[RS-DDH] CdNaI₃ [R-3, rhombohedral], -1% equibiaxial strain in (0001): calculated Eg (direct) = 3.894 eV
[DFT-PBEsol] scheelite-type yttrium orthovanadate [I4₁/a, tetragonal], ε = -4.5% along [001], all other strain components zero: calculated Eg (direct) = 2.724 eV [experiment: unstrained YVO4 (zircon, I41/amd): band gap = 3.8 eV (single crystal, optical absorption and reflectance)]
[GW (G₀W₀@r²SCAN)] lead tetragermanate (PbGe₄O₉) [C2, monoclinic], +2.4% [100] uniaxial strain: calculated Eg (direct) = 5.480 eV
[hybrid DFT (HSE06)] ZnSnSSe [P3m1, trigonal], +3% biaxial strain in (0001), no Poisson relaxation: calculated Eg (direct) = 1.350 eV, directional harmonic mean hole mass ⟨1/mh*⟩⁻¹ = 0.480 mₑ
[rSCAN] carbon ditelluride (CTe₂) [Pa-3, cubic]: calculated Eg (direct) = 1.476 eV
[r²SCAN+D3(BJ)] LiHSe [P-1], on the lattice of InHSe: calculated Eg (direct) = 1.833 eV
[N12-SX] TaLa₃S₇ [Cmcm, orthorhombic]: calculated Eg (direct) = 2.196 eV
[PBEsol+SOC] YSb₂O₄Cl [P4/mmm, tetragonal]: calculated Eg (direct) = 1.357 eV
[DFT (LDA)] C₂₂H₁₄N₂ [P2₁/c, monoclinic], 1.5 GPa: calculated Eg (direct) = 1.991 eV
[hybrid DFT (HSE06)] Cd₃STe₂ [Imm2, orthorhombic], constrained to the Hg₃STe₂ lattice: calculated Eg (direct) = 1.417 eV
[hybrid DFT (HSE06)] PtN2 [Pa-3], +1.5% uniaxial strain along [001]: calculated Eg (direct) = 2.710 eV, E_strain = 5.112 meV/atom, uniaxial tensile stress (negative in compression) = 11.75 GPa
[DFT (LDA)] thallium(I) arsenate (Tl₃AsO₄) [P-43n, cubic]: calculated Eg (direct) = 1.582 eV
[hybrid DFT (HSE06)] Tl₄Ag₄S₆TeSe [P1, triclinic], ε = +3.6% along [001], all other strain components zero: calculated Eg (direct) = 0.247 eV
[HSE06+D3] C7H4Br2O [P21/m], +3% biaxial strain in the (010) plane, other dimensions held: calculated Eg (direct) = 3.167 eV, E_strain = 1.426 meV/atom, direction-averaged in-plane stress σip (positive for tension) = 0.622 GPa
[hybrid DFT (HSE06)] BeO [P42/mnm], +1% biaxial strain in the (100) plane: calculated Eg (direct) = 9.073 eV, directional harmonic mean hole mass ⟨1/mh*⟩⁻¹ = 1.150 mₑ, 50th-percentile optical transition energy = 16.35 eV, E_strain = 1.821 meV/atom, direction-averaged in-plane stress σip (positive for tension) = 4.361 GPa [experiment: unstrained BeO (P63mc): band gap = 10.6 eV]
[MGGAC] 6H-zinc sulphide, -3% [11-20] uniaxial strain (remark: doubtful: the result may owe much to the strain of another method's geometry): calculated Eg (direct) = 3.145 eV [experiment: unstrained ZnS (6H, P63mc): band gap = 3.84 eV]
[rVV10] C₁₈H₄Cl₄As₄S₄ [P-1, triclinic] (remark: doubtful: the cells may differ in a second way, such as a distortion that only some of them made, so their differences needn't come from the stated change): calculated Eg (direct) = 0.862 eV
[DFT (LDA)] C₂H₅N₃S₃ [Cc, monoclinic]: calculated Eg (direct) = 1.686 eV
[hybrid DFT (HSE06)] Zn₄SSe₂Te [Pmm2, orthorhombic], 4 GPa: calculated Eg (direct) = 1.977 eV
[WC] Al₂In₃P₃Sb₂ [Imm2, orthorhombic]: calculated Eg (direct) = 0.382 eV
[HSE06+D3(BJ)] YHCl₂ [P6₃/mmc, hexagonal], +1% [1-100] uniaxial strain: calculated Eg (direct) = 5.303 eV, directional harmonic mean hole mass ⟨1/mh*⟩⁻¹ = 1.464 mₑ, E_strain = 0.654 meV/atom, uniaxial tensile stress (negative in compression) = 1.107 GPa
[SCAN+rVV10] Sc3Ga2N5 [I-4m2], -3.6% biaxial strain in the (001) plane: calculated Eg (direct) = 2.053 eV
[DSH] AuPF6 [F-43m]: calculated Eg (direct) = 7.053 eV
[r²SCAN0] AlPd₂Ti₂Sb [Ama2, orthorhombic], 2.5 GPa: calculated Eg (direct) = 1.722 eV